When Al0.5In0.5N (alloy, wurtzite, P63mc) is measured, the optical gap is 2.56 eV (film, sputtered on sapphire, degenerate n-type 10^20-10^21 cm-3, Burstein-Moss shifted). Within HSE06@PBE, InAlN2 (space group I-42d) is found to have a computed lowest direct band-gap energy E_dir of 2.356 eV.
Cd2STe (space group P3m1) (+4.5% (0001) biaxial strain, out-of-plane dimension fixed) was studied in r²SCAN+D3(BJ), where its computed lowest direct band-gap energy E_dir equals 0.559 eV.
Within HSE06@PBE, YGaAlN3 (space group Cm) (under uniaxial strain of +3% in the [100] direction, other dimensions fixed) is found to have a computed lowest direct band-gap energy E_dir of 3.756 eV.
Y2SSe2 (space group P-6m2) ((0001) biaxial strain, ε = +2%) was studied in GW (G₀W₀@PBE), where its computed lowest direct band-gap energy E_dir equals 2.771 eV.
Within HSE06@PBE, lanthanum yttrium oxide (LaYO3) (space group P-3m1) (+1.6% (0001) biaxial strain, out-of-plane dimension fixed) is found to have a computed lowest direct band-gap energy E_dir of 5.665 eV.
Na2Sb2TeSe3 (space group Pm) was studied in DFT (PBEsol), where its computed lowest direct band-gap energy E_dir equals 0.963 eV.
Within GW (G₀W₀@PBE), K2SeBr6 (space group Fm-3m) (at 2 GPa) is found to have a computed lowest direct band-gap energy E_dir of 2.770 eV.
Within SCAN, K2TlScBr6 (space group Fm-3m) is found to have a computed lowest direct band-gap energy E_dir of 3.179 eV.
InGaAlAs3 (space group P3m1) (cell parameters taken from InGaAlP3) was studied in hybrid DFT (HSE06), where its computed lowest direct band-gap energy E_dir equals 1.408 eV.
Experimentally, CsYCdSe3 (Cmcm) has an optical gap of 2.54 eV (for light along the 11.1 Å axis, at an unstated temperature, by optical absorption, on a single crystal). CsYCdSe3 (space group Cmcm) (+1.2% shear strain between [010] and [001]) was studied in HSE06@PBE, where its computed lowest direct band-gap energy E_dir equals 3.067 eV.
Within r²SCAN+rVV10, Rb2LiLuCl6 (space group R-3m) is found to have a computed lowest direct band-gap energy E_dir of 5.819 eV.
CdHg2ZnS4 (space group Amm2) ((100) biaxial strain, ε = +3%) was studied in DFT (PBEsol) (remark: doubtful: the gap is so narrow that the bands may be crossed or inverted), where its computed lowest direct band-gap energy E_dir equals 0.056 eV.